Computed values

Calculations on YbVO4 (110) (space group I41/amd, No. 141) (7.4 Å slab) with PBEsol yield a theoretical band gap of 0.00 eV. When YbVO4 (I41/amd) is measured, the optical gap is 3.79 eV (at an unstated temperature, by optical absorption, on a single crystal).
With SOGGA, we obtain for Ag2NiAlTe4 (space group C2, No. 5) a theoretical band gap of 0.00 eV.
With BEEF-vdW, we obtain for Zr3RhPd2Al3 (10-10) (space group P-62m, No. 189) (6.2 Å slab) a theoretical band gap of 0.00 eV.
Calculations on the (001) surface of Ca3In3Sn2 (space group Cmcm) (16.3 Å film) with HISS yield a theoretical band gap of 0.00 eV.
With AM05, we obtain for MgHfSn2 (space group R-3m, No. 166) a theoretical band gap of 0.00 eV.
With HSEsol, we obtain for WGe2 (101) (space group I4/mmm, No. 139) (12.3 Å slab) a theoretical band gap of 0.00 eV.
Calculations on GeSb2Te4 (space group C2/m, No. 12) with r²SCANh yield a theoretical band gap of 0.67 eV.
With HSEsol+SOC, we obtain for Sr2BeP2 (100) (space group Cmc21, No. 36) (5.9 Å slab) a theoretical band gap of 1.52 eV.
Calculations on AcHO2 (100) (space group P21/m, No. 11) (4.3 Å slab) with HSE06 yield a theoretical band gap of 4.20 eV.
Calculations on NbCl4 (space group C2/m, No. 12) with LDA yield a theoretical band gap of 0.89 eV.
Calculations on the (110) surface of Sc2RuSn (space group P4/mmm) (9.1 Å film) with HSE06 yield a theoretical band gap of 0.00 eV.
With PBEsol, we obtain for CsRb4Br5 (010) (space group Immm, No. 71) (10.4 Å slab) a theoretical band gap of 4.28 eV.
Calculations on Ti3FeIr2 (space group P4/mmm, No. 123) with HLE17 yield a theoretical band gap of 0.00 eV.
Calculations on a (0001) film of V3Ru2Fe2 (about 12 Å thick (on the ordered crystal's own axes)) with r2SCAN (remark: doubtful) yield a theoretical band gap of 0.00 eV.
Calculations on Pt2Ga3 (space group C2/m, No. 12) with r2SCAN yield a theoretical band gap of 0.00 eV.
With OFR2, we obtain for AgSb3Te4 (space group I4/mmm) a theoretical band gap of 0.00 eV.
Calculations on a two-dimensional structure of In3GaTe2Se2 with HSE06 yield a theoretical band gap of 1.89 eV.
With GAM, we obtain for TiNbRu2 (110) (space group P4/mmm, No. 123) (8.6 Å slab) a theoretical band gap of 0.00 eV.
With HSEsol, we obtain for Co3Si (101) (space group I4/mcm, No. 140) (4.0 Å slab) a theoretical band gap of 0.00 eV. Experiment gives bulk Co3Si (phase not stated) a band gap of 0 eV (metallic, no gap).
Calculations on RuNiCu2 (11-20) (space group R3m, No. 160) (7.7 Å slab) with SOGGA yield a theoretical band gap of 0.00 eV.
With SCAN+rVV10, we obtain for NaMn3O6 (space group C2/m, No. 12) a theoretical band gap of 0.00 eV.
With HSE06, we obtain for In2SnGeGa2Te6 (space group Amm2, No. 38) a theoretical band gap of 0.00 eV.
Calculations on LaScO3 (space group R-3, No. 148) with PBEsol yield a theoretical band gap of 3.95 eV. In experiments on LaScO3 (Pnma), the band gap is 6.0 eV (onset of optical conductivity).
With HSE06+D3, we obtain for Sr2ZnO2I2 (space group I4/mmm, No. 139) a theoretical band gap of 3.01 eV.